Simulation summary

## BaGeP2S6 [P21]
r2SCAN+rVV10 results
volume: 24.4 Å³/atom

## vanadium monophosphide (VP) [P-6m2, #187]
r²SCAN results
volume: 13.2 Å³/atom
lab value: VP (P63/mmc): volume 13.62 Å³/atom (diffraction)

## kermesite (antimony oxysulfide)
r2SCAN+D4 results
volume: 21.8 Å³/atom
lab value: volume 21.36 Å³/atom (diffraction)

## KRh₂In₄ [P4/mmm, #123]
PBE results
volume: 26.6 Å³/atom